DFT results

Task: estimate the HSE result for La3AsS3 (P21/m) (+0.8% [001] uniaxial strain).
Answer: calculated bandgap 0.82 eV

Q: What does WC give for tantalum vanadium germanide (TaVGe) (I4/mmm)?
A: The calculated bandgap is 0.00 eV.

Q: What does GGA-PBEsol give for lanthanum yttrium oxide (LaY2O4) (Cmcm) (+1.5% (001) biaxial strain)?
A: The calculated bandgap is 0.00 eV.

In experiments on unstrained TiAl3 (phase not stated), the band gap is 0 eV (metallic, no gap).
Q: What does GW (G0W0 from PBE) give for L12 titanium trialuminide (-2% [110] uniaxial strain)?
A: The calculated bandgap is 0.00 eV.

In experiments on In2O3 (Ia-3), the band gap is 2.6 eV.
Task: estimate the r²SCAN result for indium oxide (C2/m).
Answer: calculated bandgap 1.15 eV

Task: estimate the PBEsol+DMFT result for nickel sulfide (Ni5S) (C2/m).
Answer: calculated bandgap 0.00 eV

Task: estimate the evGW0@r²SCAN result for Cd2MgSSe2 (P3m1).
Answer: calculated bandgap 1.22 eV

Q: What does HSEsol give for ordered Hf0.25Zr0.75Sb0.5As0.5 (P3m1)?
A: The calculated bandgap is 0.00 eV.

Task: estimate the LDA result for C4H11NO2Te (Pmn21).
Answer: calculated bandgap 2.52 eV

Task: estimate the HSE result for the Fe-Ni compound Fe7Ni3 (C2/m) (+1% [001] uniaxial strain).
Answer: calculated bandgap 0.00 eV

Task: estimate the rev-vdW-DF2 result for ordered As2Te1.5S1.5 (Cm).
Answer: calculated bandgap 0.70 eV

As measured, unstrained GaSe (P63/mmc) has a band gap of 2.0 eV.
Task: estimate the rev-vdW-DF2 result for beta-gallium selenide (P63/mmc) (ε = +1% along [0001], all other strain components zero).
Answer: calculated bandgap 0.77 eV

Q: What does GGA-PBEsol give for titanium vanadium germanide (TiVGe4) (F222) (+0.8% (001) biaxial strain)?
A: The calculated bandgap is 0.00 eV.

Task: estimate the rev-vdW-DF2 result for ZrHf2Se4Te2 (P-3m1).
Answer: calculated bandgap 0.00 eV

Q: What does r²SCAN+rVV10 give for Pb2Sn6Se7S (Cm) (-2% biaxial strain in the (010) plane)?
A: The calculated bandgap is 0.63 eV.

Task: estimate the GGA-PBEsol result for MoNi5 (P-62m) (at 10 GPa).
Answer: calculated bandgap 0.00 eV